Calculated properties

When rhombohedral In6Si5 [No. 167] is calculated with r2SCAN+D3(BJ)-ATM, the calculated bandgap is 0.30 eV. When monoclinic PdS3Si [No. 12] is calculated with HSE, the calculated bandgap is 2.33 eV. We ran GGA-PBEsol on Y3PtZn3Si2 [P-62m] and found that its lowest q = 0 optical phonon frequency ν_opt (minus sign if imaginary) is 99.88 cm⁻¹, its ρph(300 K) in the ab plane is 40.07 μΩ cm, its c-axis electron-phonon resistivity at 300 K is 50.10 μΩ cm, its electron-phonon coupling parameter is 0.341 and its conduction-electron mean free path at 300 K is 5.457 nm. We ran SevenNet-0 (machine-learned potential) on cubic KRbSe [No. 216] and found that its bulk modulus is 15 GPa. We ran GGA-PBEsol on ZrHfN2 [Pmma] (remark: without LO-TO splitting) and found that its highest Γ-point phonon frequency is 653 cm⁻¹. When Cs4Cu3Ag [Pmm2] is calculated with BEEF-vdW, the lowest q = 0 optical phonon frequency ν_opt (minus sign if imaginary) is 14.82 cm⁻¹. We ran HSE on hexagonal CuNdSi [No. 194] and found that its V/N is 20.2 A^3/atom. Measurements on it find a volume of 20.01 Å³/atom (diffraction). When CsRbLu2O4 [P-6m2] is calculated with MACE-MPA-0 (machine-learned potential), the V/N is 17.2 A^3/atom. When cubic AuIn2 [No. 225] (-0.75% strain applied along the [110] axis) is calculated with SOGGA11, the calculated bandgap is 0.00 eV. As measured, unstrained AuIn2 (Fm-3m) has a band gap of 0 eV (a metal, no gap). We ran HSE06@PBE on Cd3MgTe4 [P-4m2] and found that its calculated smallest valence-to-conduction band gap at the same k-point is 1.853 eV. When orthorhombic InS3Sb [No. 36] (+2.4% [010] uniaxial strain, lateral dimensions fixed) is calculated with r2SCAN+D3(BJ), the energy relative to the unstrained structure is 1.482 meV per atom and the uniaxial tensile stress (negative in compression) is 0.766 GPa. When orthorhombic Ru4Ti3W [No. 47] is calculated with PET-MAD-S 1.6 (machine-learned potential) (remark: without LO-TO splitting), the highest Γ-point phonon frequency is 266 cm⁻¹.